First-principles data

Crystal  Symmetry  System  Theory  Mean atomic volume [Å3/atom]  experiment
FInO3Se  P21/m  -  DFT (LDA)  14.4  -
monoclinic Hf$_{3}$ZrN$_{4}$Se$_{2}$  Cm, #8  -  DFT-r2SCAN  15.1  -
orthorhombic Ru$_{3}$CuAl$_{4}$  Pmmm, #47  -  MACE-MPA-0 (machine-learned potential)  13.5  -
hcp Ir  P63/mmc  -  DFT-PBEsol  14.1  Ir (Fm-3m): volume = 14.15 Å³/atom (diffraction)
monoclinic CdZn$_{3}$S$_{3}$Te  Cm, #8  uniaxial [100] strain of -1.5%  revPBE0  23.7  -
rhombohedral Ag$_{3}$VSSe$_{3}$  R3m, #160  -  DFT (LDA)  26.2  -
monoclinic Cu$_{2}$CdSiS$_{2}$Te$_{2}$  C2, #5  uniaxial [001] strain of -1%  DFT-HSE06  23.5  -
IrIn2  C2/m  +1.5% biaxial strain in the (001) plane  DFT-r2SCAN  20.5  -
Y3RhZn2  P4/mmm  -  PET-OMat-S (machine-learned potential)  21.9  -
tetragonal RuSi$_{2}$  I4/mcm, #140  -  r2SCAN+rVV10  13.9  -
cubic TiHfCr$_{4}$  F$\bar{4}$3m, #216  -  DFT-HSE06  13.7  -
monoclinic YScGe$_{2}$  Pm, #6  -  HSE12  20.8  -
3R-molybdenum diselenide  R3m, #160  -  CHGNet 0.3.0+D3(BJ) (machine-learned potential)  19.8  -
orthorhombic Ti$_{3}$MoRu$_{2}$  Cmmm, #65  -  PET-OMat-S (machine-learned potential)  15.0  -
tetragonal silver indium sulfide  -  -  PET-OMAD-S (machine-learned potential)  23.9  volume = 24.16 Å³/atom (diffraction)
orthorhombic MgPd$_{5}$  Cmmm, #65  (001) biaxial strain, ε = +1.2%  HISS  15.2  -